DFT results

Q: What does HSE06 hybrid DFT give for Ag3Pd5 [C2/m] (C2/m site ordering, fraction of unlike pairs = 46%) (remark: doubtful: it includes the strain energy of another functional's geometry)?
A: The energy per atom referenced to the Imm2 atomic arrangement is -4.512 meV atom⁻¹.

Q: What does HSE06 hybrid DFT give for Ba2Sr4N3H3 [C2/m]?
A: The unit-cell parameter a is 6.546 angstrom, the lattice constant b is 11.38 angstrom, the c is 6.672 angstrom, the theoretical density is 4.477 g/cc, the nearest-neighbor distance averaged over all atoms is 2.625 angstrom and the β (conventional cell) is 91.08 degrees.

Q: What does r2SCAN meta-GGA give for Pd3Si4 [C2/m] ((001) in-plane biaxial strain of +1%)?
A: The unit-cell parameter a is 12.07 angstrom, the lattice constant b is 3.708 angstrom, the c is 4.999 angstrom, the theoretical density is 6.437 g/cc, the nearest-neighbor distance averaged over all atoms is 2.441 angstrom and the shortest Si–neighbor distance in the first coordination shell is 2.340 angstrom.

Experiment gives CdAs2 (I4122) an electron mass of 0.2 m_e.
Task: estimate the GLLB-SC result for CdAs2 (cadmium diarsenide) [I4_122] (remark: doubtful).
Answer: effective mass of electrons 0.10 m_0

Task: estimate the DFT (PBEsol) result for La2RhIn4Pb2 [I4/mmm] (remark: without LO-TO splitting).
Answer: highest-frequency Γ mode without LO–TO splitting 188 cm⁻¹

Task: estimate the r2SCAN meta-GGA result for Ni4Cu3 [I4/mmm] ((001) in-plane biaxial strain of +1.5%).
Answer: net magnetization 0.36 μB/atom

Task: estimate the r2SCAN meta-GGA result for Sr2TeSeV4O16 [C2/m] (under uniaxial strain of +1.5% in the [100] direction).
Answer: atomic volume 15.3 Å³ per atom

Experiment gives CsPbBr3 (Pnma) a hole mass of 0.24 m_e (single crystal, angle-resolved photoelectron spectroscopy).
Q: What does r2SCAN meta-GGA give for β-cesium lead tribromide?
A: The hole effective mass (harmonic mean over directions) is 0.244 m_0.

Task: estimate the r2SCAN meta-GGA result for Co2PtNi3 [P3m1] ((0001) in-plane biaxial strain of -2.4%).
Answer: net magnetization 1.02 μB/atom

Task: estimate the DFT (PBEsol) result for Ba2CuAs2 [Cmc2_1].
Answer: mean density of states in a window of roughly ±0.2 eV centred on E_F 0.650 states/eV per atom

Task: estimate the HISS result for MnAl2TiO6 [R3] (remark: not the ground state).
Answer: net magnetization 0.50 μB/atom

Q: What does HSE06 hybrid DFT give for Sn2Ge3Se2Te3 [Imm2] (+3% uniaxial deformation along [001], cell otherwise fixed)?
A: The theoretical min. direct gap is 0.303 eV, the strain energy is 2.931 meV atom⁻¹ and the uniaxial stress (tension positive) is 1.054 GPa.